Computed values

With DFT-r2SCAN, we obtain for orthorhombic SnRa3S in Pnma a B_0 of 25 GPa.
Calculations on TlCu3In7Te12I in R3 with r²SCAN+rVV10 yield a B_0 of 27 GPa.
Calculations on monoclinic TaCuO3 in C2/m with r²SCAN+U yield a B_0 of 63 GPa.
With r²SCAN+U, we obtain for RbCuO in I4/mmm a B_0 of 31 GPa.
Calculations on tetragonal MoZrGe4 in P4/mmm with DFT-PBEsol yield a B_0 of 147 GPa.
Calculations on rock-salt YN in Fm-3m with DFT-r2SCAN yield a B_0 of 170 GPa.
Calculations on FeGaRh2O6 in Pc with r²SCAN+U yield a B_0 of 240 GPa.
With r²SCAN+rVV10, we obtain for α-stannous selenide in Pnma a B_0 of 32 GPa. In experiments on it, the bulk modulus is 31.1 GPa (alpha-SnSe, GeS type, orthorhombic Pnma, synchrotron powder XRD in DAC).